Calculated properties

- Sr2RhZn in P21/m: PBEsol enthalpy of formation -0.27 eV atom⁻¹
- Nb-Ag compound NbAg4 in C2/m, no. 12: r²SCAN-L (remark: doubtful: it includes the strain energy of another functional's geometry) enthalpy of formation 0.36 eV atom⁻¹
- SnBe3S3Se in Pmm2: LDA enthalpy of formation -0.75 eV atom⁻¹
- chromium silver zinc selenide (Cr4AgZnSe8) in F-43m, no. 216: PET-OMat-S (machine-learned potential) enthalpy of formation -0.52 eV atom⁻¹
- NbNi2Si3 in R3m: PET-OMat-S (machine-learned potential) enthalpy of formation -0.35 eV atom⁻¹
- Hf-Ag-Au compound Hf4Ag3Au5 in I4mm, no. 107: r2SCAN enthalpy of formation -0.32 eV atom⁻¹
- Pb2Zn2SeTe3 in P-4m2, no. 115: HSE06 enthalpy of formation -0.41 eV atom⁻¹
- Co2FeSi in Fm-3m: LDA enthalpy of formation -0.39 eV atom⁻¹ [experimental value: formation enthalpy = -154 kJ/mol (powder, 298 K, high-temperature direct synthesis calorimetry)]
- indium bismuth telluride (InBi2Te4) in R3m, no. 160, R3m ordered phase, 30% dissimilar pairs: r²SCAN+D3(BJ) enthalpy of formation -0.27 eV atom⁻¹
- barium osmium cobalt oxide (Ba2OsCoO6) in Fm-3m, no. 225: LDA (remark: not the ground state; doubtful: it includes the strain energy of another functional's geometry) enthalpy of formation -2.28 eV atom⁻¹
- Zr2TiSe3Te3 in P3m1: HSE06 (remark: doubtful: it includes the strain energy of another functional's geometry) enthalpy of formation -1.23 eV atom⁻¹
- Zr2S3Se in Pm, no. 6: revTPSS (remark: doubtful: it includes the strain energy of another functional's geometry) enthalpy of formation -1.54 eV atom⁻¹